Computed values

Crystal	Space group	Case	experimental value	Theory	Remark	Result
GeTe (germanium telluride)	-	atomically thin sheet	-	HISS+SOC	-	calculated widest gap near the Fermi level 2.397 eV; calculated gap between filled and empty levels 2.397 eV
galena (lead(II) sulfide)	Fm-3m, #225	Ni incorporated on the Pb sublattice, 1 in 16	undoped PbS (NaCl type, Fm-3m): band gap 0.42 eV (300 K, direct)	r2SCAN50	-	calculated widest gap near the Fermi level 3.069 eV; calculated gap between filled and empty levels 3.069 eV; net spin moment of the cell 2 μB; largest spin moment on one atom 1.801 μB
As2S5	C2/c	P substituting for As, 1 in 8	undoped As2S5 (amorphous): optical gap 2.2 eV (optical absorption edge)	PBEsol0	-	calculated widest gap near the Fermi level 2.818 eV; calculated gap between filled and empty levels 2.818 eV
cubic NbZrBaNaO6	F-43m, #216	neutral O self-interstitial, 30-atom cell	-	DFT-PBEsol	-	calculated widest gap near the Fermi level 0.667 eV; calculated gap between filled and empty levels 0.667 eV
rhombohedral HgCd3S2Se2	R3m, #160	In incorporated on the Hg sublattice, 1 in 4	-	DFT-HSE06	-	calculated widest gap near the Fermi level 0.819 eV; calculated gap between filled and empty levels 0.000 eV
orthorhombic NiMg2O4	Imma, #74	Co incorporated on the Ni sublattice, 1 in 8	-	RS-DDH	-	calculated widest gap near the Fermi level 2.028 eV; calculated gap between filled and empty levels 2.028 eV; net spin moment of the cell 3 μB; largest spin moment on one atom 2.421 μB
hexagonal tungsten(VI) oxide	P6/mmm, #191	-	WO3 (hexagonal, P6/mmm): optical gap 3.17 eV (nanostructure, hydrothermal nanosheet film grown with 20% ethanol, UV-Vis Tauc plot)	DSH	-	calculated widest gap near the Fermi level 2.222 eV; calculated gap between filled and empty levels 2.222 eV
tetragonal HfO2 (hafnia)	P4_2/nmc, #137	W incorporated on the Hf sublattice, 25% W	undoped HfO2 (phase not stated): band gap 5.5 eV (bulk)	r2SCAN+SOC	doubtful	calculated widest gap near the Fermi level 2.224 eV
CdZn3S3Te	R3m	-	-	evGW0@r2SCAN	-	calculated widest gap near the Fermi level 2.015 eV; calculated gap between filled and empty levels 2.015 eV
orthorhombic LiH2OCl	Pmma, #51	-	-	DFT-HSE06	-	calculated widest gap near the Fermi level 6.861 eV; calculated gap between filled and empty levels 6.861 eV
monoclinic Mn2Cl2BrI	Cm, #8	In incorporated on the Mn sublattice (next to 3 Br and 3 Cl), 1 in 8	-	DFT-HSE06	doubtful: the moment doesn't fit the electron count, so bands are partly filled on this k-mesh	calculated widest gap near the Fermi level 1.584 eV; calculated gap between filled and empty levels 0.000 eV; net spin moment of the cell 4.5 μB; largest spin moment on one atom 4.566 μB
Mg2MnGaN4	Pmn21	neutral N vacancy (site 3 of 3), 32-atom cell	-	B3LYP	-	calculated widest gap near the Fermi level 1.706 eV; calculated gap between filled and empty levels 1.706 eV; net spin moment of the cell 9 μB; largest spin moment on one atom 2.408 μB
tetragonal Mg2RbCsSb2	P4mm, #99	Ag incorporated on the Mg sublattice, 1 in 16	-	DFT (LDA)	-	calculated widest gap near the Fermi level 0.877 eV; calculated gap between filled and empty levels 0.000 eV
Zr3S5Te	-	Br incorporated on the S sublattice (site 1 of 2) in a sheet, 1 in 20	-	DFT-HSE06	-	calculated widest gap near the Fermi level 1.438 eV; calculated gap between filled and empty levels 0.000 eV
monoclinic ZnCd5SeTe5	Cm, #8	-	-	DFT-HSE06	-	calculated widest gap near the Fermi level 1.292 eV; calculated gap between filled and empty levels 1.292 eV
orthorhombic PbNa2I4	Cmmm, #65	Sn incorporated on the Pb sublattice, 1 in 4	-	HSE12s	-	calculated widest gap near the Fermi level 3.097 eV; calculated gap between filled and empty levels 3.097 eV
tetragonal Cu2ScYO2Se2	P4mm, #99	La incorporated on the Y sublattice, 1 in 4	-	DFT-HSE06	-	calculated widest gap near the Fermi level 2.051 eV; calculated gap between filled and empty levels 2.051 eV
cubic TlScFr2Br6	Fm-3m, #225	-	-	DFT-HSE06	-	calculated widest gap near the Fermi level 4.112 eV; calculated gap between filled and empty levels 4.112 eV
Zn3Si3WO12	R3	Li substituting for Zn, 1 in 6	-	DFT-HSE06	-	calculated widest gap near the Fermi level 2.621 eV; calculated gap between filled and empty levels 2.317 eV; net spin moment of the cell 1 μB; largest spin moment on one atom 0.762 μB
Fr3LuF6	I4/m	-	-	DFT-HSE06	-	calculated widest gap near the Fermi level 7.246 eV; calculated gap between filled and empty levels 7.246 eV
tetragonal K2RbH2F	I4/mmm, #139	-	-	DFT-PBEsol	-	calculated widest gap near the Fermi level 3.611 eV; calculated gap between filled and empty levels 3.611 eV
In2Al8As5Sb5	P1	-	-	DFT (LDA)	-	calculated widest gap near the Fermi level 0.266 eV; calculated gap between filled and empty levels 0.266 eV
breyite (calcium metasilicate)	P-1, #2	Bi incorporated on the Si sublattice (site 1 of 3), 1 in 6	-	DFT-HSE06	-	calculated widest gap near the Fermi level 3.782 eV; calculated gap between filled and empty levels 1.620 eV; net spin moment of the cell 1 μB; largest spin moment on one atom 0.335 μB
tetragonal HgPdCs2Br6	I4/mmm, #139	-	-	DFT-HSE06	-	calculated widest gap near the Fermi level 2.093 eV; calculated gap between filled and empty levels 2.093 eV
tetradymite-type Bi2Te2Se	R-3m, #166	Cd incorporated on the Bi sublattice, 1 in 14	undoped Bi2Te2Se (R-3m): band gap 0.3 eV	HSE06+D3(BJ)	doubtful: the k-mesh, or the interpolation on it, may be too coarse	calculated widest gap near the Fermi level 0.885 eV
Mo2WSe4Te2	-	As incorporated on the Se sublattice (site 2 of 4) in a sheet, 1 in 12	-	DFT-HSE06	-	calculated widest gap near the Fermi level 1.581 eV; calculated gap between filled and empty levels 0.000 eV
orthorhombic HfMnMgSe4	Imma, #74	-	-	MGGAC	-	calculated widest gap near the Fermi level 0.474 eV; calculated gap between filled and empty levels 0.474 eV
chalcopyrite-type CuPN2	-	Al incorporated on the P sublattice, 1 in 8	-	DFT-r2SCAN	-	calculated widest gap near the Fermi level 2.243 eV; calculated gap between filled and empty levels 0.000 eV
trigonal SiC (silicon carbide)	P3m1, #156	-	SiC (phase not stated): band gap 2.3 eV (298 K, one of two polymorphs)	evGW@r2SCAN	-	calculated widest gap near the Fermi level 2.721 eV; calculated gap between filled and empty levels 2.721 eV
monoclinic GaYO3	C2/c, #15	-	-	DFT-r2SCAN	-	calculated widest gap near the Fermi level 4.030 eV; calculated gap between filled and empty levels 4.030 eV
monoclinic Mo2Zn3O9	P2_1/m, #11	-	-	DFT (LDA)	-	calculated widest gap near the Fermi level 3.051 eV; calculated gap between filled and empty levels 3.051 eV
ilmenite zinc metastannate	-	Te incorporated on the Zn sublattice, 1 in 8	undoped ZnSnO3 (R-3): optical gap 3.7 eV (at an unstated temperature, by optical absorption)	DFT-HSE06	-	calculated widest gap near the Fermi level 1.965 eV; calculated gap between filled and empty levels 1.965 eV